fluorite-type lutetium dihydride, -0.75% biaxial strain in the (110) plane by PET-OMAD-S (machine-learned potential) → mean atomic volume 10 Å³/atom; vs lab value: unstrained LuH2 (Fm-3m): volume 10.62 Å³/atom (diffraction)
ZnCdGaSc₃O₈ in R3m by r2SCAN+D3(BJ) → formation energy per atom -2.9 eV atom⁻¹
Ag₂PbAsI in P3m1 by rev-vdW-DF2 → formation energy per atom -0.1 eV atom⁻¹
BaSrOSe in P4/mmm by MACE-MPA-0+D3(BJ) (machine-learned potential) → mean atomic volume 27 Å³/atom
SrZrFe4 in F-43m, at 12 GPa by r2SCAN meta-GGA → electronic density of states at the Fermi level N(EF) 0.953 states/eV per atom, degree of spin polarisation around EF -66.51 %, max. atomic spin moment ms 2.370 μ_B
full-Heusler MnNi₂Ge by DFT (PBE) → mean atomic volume 12 Å³/atom
Si₃C₅ in P4̄3m by DFT (PBEsol) → mean atomic volume 9 Å³/atom
MgZn₅O₆ in P3m1, +2% biaxial strain in the (0001) plane, other dimensions held by DFT (PBE) → orientationally averaged effective hole mass (harmonic average) 0.559 m₀, energy difference ΔE with respect to the unstrained lattice 8.406 meV atom⁻¹, mean in-plane stress σ∥ (positive = tensile) 5.400 GPa
WVS4, sheet, +2.4% biaxial strain in its plane by SevenNet-0 (machine-learned potential) → energy difference ΔE with respect to the unstrained lattice 14.86 meV atom⁻¹, average in-plane stress (tensile positive) 3.224 N/m
RuNbO4 in Cmmm, -2.4% uniaxial strain along [010] by DFT (PBEsol) → density of states N(E) averaged over approximately EF ± 0.2 eV 0.631 states/eV per atom, energy difference ΔE with respect to the unstrained lattice 8.139 meV atom⁻¹, σ_uniaxial (tensile > 0) -9.969 GPa
Zn₂SeTe in P3m1 by r2SCAN meta-GGA → calculated minimum direct band gap 1.006 eV; vs lab value: ZnSe0.5Te0.5 (alloy, F-43m): band gap 2.3 eV
CdZnO₂ in P4̄m2, +1.2% biaxial strain in the (001) plane by HSE06 hybrid DFT → calculated VBM–CBM gap 1.5 eV
RbLiTa₂O₆ in Pmm2, on the lattice of KLiTa2O6 by HSE06@PBE → calculated VBM–CBM gap 4.0 eV
magnesium telluride (MgTe) in P6₃mc, +3% uniaxial strain along [11-20], other dimensions held by HSE06@PBE → calculated VBM–CBM gap 3.1 eV; vs lab value: unstrained MgTe (phase not stated): band gap 3.49 eV
rock-salt scandium mononitride in Fm3̄m, +1% biaxial strain in the (111) plane by DFT (PBEsol) → energy difference ΔE with respect to the unstrained lattice 3.370 meV atom⁻¹, mean in-plane stress σ∥ (positive = tensile) 4.796 GPa
Co7Pd3 in P3m1, +1% uniaxial strain along [1-100] by DFT (PBE) → mean atomic volume 12 Å³/atom
PbNbCSn in P3m1, at 3 GPa by PBE+SOC → density of states N(E) averaged over approximately EF ± 0.2 eV 0.645 states/eV per atom, ⟨vF⟩ 3.697 10⁵ m/s
Ti₂InC in P6₃/mmc, at 3 GPa by DFT (PBEsol) → a-axis lattice constant 3.088 angstrom, lattice parameter c 13.92 angstrom, density ρ 6.430 g/cm³, ⟨dNN⟩ 2.315 angstrom, smallest first-neighbour distance of titanium 2.097 angstrom, largest Ti–ligand distance in the first coordination shell 2.097 angstrom; vs lab value: Ti2InC (211 MAX phase, hexagonal, P63/mmc) at ambient pressure: a = 3.133, c = 14.1 Å (powder, 300 K, synchrotron XRD); Ti2InC (P63/mmc) at ambient pressure: density 6.2 g/cm³ (theoretical density from lattice parameters)
Ta₃Nb₃C₂N₄ in Pm by DFT-LDA → calculated VBM–CBM gap 0.0 eV
ZrZn3 in Pm-3m by WC → lowest zone-center optical phonon frequency (negative if imaginary) 110.5 cm⁻¹
CeC₃O₆H₃ in R3m, +1% biaxial strain in the (0001) plane by DFT (PBEsol) → calculated VBM–CBM gap 0.0 eV
Pd3Co2NiSi3 in Pm by vdW-DF-C09 → density of states N(E) averaged over approximately EF ± 0.2 eV 0.696 states/eV per atom, degree of spin polarisation around EF -20.02 %, max. atomic spin moment ms 0.422 μ_B
SrHfMn₂Ga₁₀ in Pmmm, +1.2% biaxial strain in the (001) plane by DFT-LDA → a-axis lattice constant 4.185 angstrom, lattice constant b 6.809 angstrom, lattice parameter c 8.237 angstrom, density ρ 7.593 g/cm³, ⟨dNN⟩ 2.555 angstrom, smallest first-neighbour distance of manganese 2.403 angstrom
barium magnesium niobate (Ba₃MgNb₂O₉) in P3̄m1 by DFT (PBEsol) (remark: doubtful) → orientationally averaged effective hole mass (harmonic average) 1.233 m₀
ScVSn₂ in Pmn2₁, spins ferromagnetic by DFT (PBEsol) → formation energy per atom -0.2 eV atom⁻¹
PbHgSSe in R3m, at 2 GPa by DFT (PBEsol) → mean atomic volume 23 Å³/atom
Ti2MoRu in P4/mmm by DFT (PBE) (remark: doubtful: it includes the strain energy of another functional's geometry) → formation energy per atom -0.4 eV atom⁻¹
NbMoRu6 in P4/mmm by rev-vdW-DF2 → mean atomic volume 14 Å³/atom
Al₃GaP₄ in P4̄3m, +0.8% biaxial strain in the (111) plane by GW (G0W0 from PBEsol) → calculated minimum direct band gap 2.152 eV
AlBAs2 in P-6m2 by PBE+D3(BJ) → formation energy per atom 0.7 eV atom⁻¹
NaMnAs in P4/nmm, -1.2% biaxial strain in the (110) plane by DFT (PBE) (remark: doubtful: the gap is so narrow that the bands may be inverted) → orientationally averaged effective hole mass (harmonic average) 0.389 m₀
RuCrCN in P6̄m2, on the lattice of RuMoCN by LAK (remark: doubtful) → density of states N(E) averaged over approximately EF ± 0.2 eV 0.665 states/eV per atom